Computed values

compound	space group	system	theory	remark	result	observed
Y₆WO₁₂	No. 148	-2.4% [0001] uniaxial strain	r2SCAN	-	energy difference ΔE with respect to the unstrained lattice 5.757 meV per atom; axial stress under uniaxial loading (tensile positive) -5.785 GPa	-
In5AlP4Sb2	P3m1	+1.5% uniaxial strain along [1-100], other dimensions held	r2SCAN+D3(BJ)-ATM+SOC	-	energy difference ΔE with respect to the unstrained lattice 1.977 meV per atom; axial stress under uniaxial loading (tensile positive) 1.518 GPa	-
ordered ZnSnP₁.₅Sb₀.₅	No. 5	-	PBEsol+D3(BJ)	-	electron effective mass 0.06 mₑ	-
HfPtS₃Te	No. 156	-	LDA	-	average volume per atom 21 Å3/atom	-
MoNi₂P₂	No. 164	-	PBEsol	-	C44 76.61 GPa; direction-averaged Drude plasma frequency 1.502 eV; basal-plane Drude plasma energy ħω_p 1.471 eV; unscreened plasma frequency along c 1.562 eV; ρ × λ (directional average) 61.11 10⁻¹⁶ Ω m²; ρλ figure of merit for basal-plane transport 56.95 10⁻¹⁶ Ω m²	-
Cd₃In₂GaP₃Se₃	No. 8	-	MACE-MPA-0+D3(BJ) (machine-learned potential)	-	average volume per atom 26 Å3/atom	-
Sb2S5	C2/c	-	r2SCAN	-	frequency of the lowest Γ-point optical mode (negative values denote imaginary frequencies) 48.50 cm⁻¹	-
MgSc₂GeO₆	No. 164	+0.8% (0001) biaxial strain	GAM	-	energy difference ΔE with respect to the unstrained lattice 1.021 meV per atom; avg. in-plane stress (+ = tension) 1.734 GPa	-
antifluorite rubidium selenide	No. 225	-	WC	-	average volume per atom 42 Å3/atom	volume = 42.97 Å³/atom (diffraction)
RaMgPH	P3m1	+1% biaxial strain in the (0001) plane, other dimensions held	PBEsol	-	total (electronic + ionic) dielectric constant 16	-
Li2CaSe2	P-3m1	-	PBEsol+D3(BJ)	without LO-TO splitting	highest phonon wavenumber at q = 0 (without LO–TO splitting) 384 cm⁻¹	-
CaMgAu2In2	P-3m1	-	PBEsol	-	C33 46.48 GPa; C44 18.03 GPa; VRH Poisson's ratio 0.354; vL (polycrystal) 3.096 km s⁻¹; transverse sound velocity vt of the polycrystalline aggregate 1.472 km s⁻¹; elastic-constant Debye temperature TD 176.9 K	-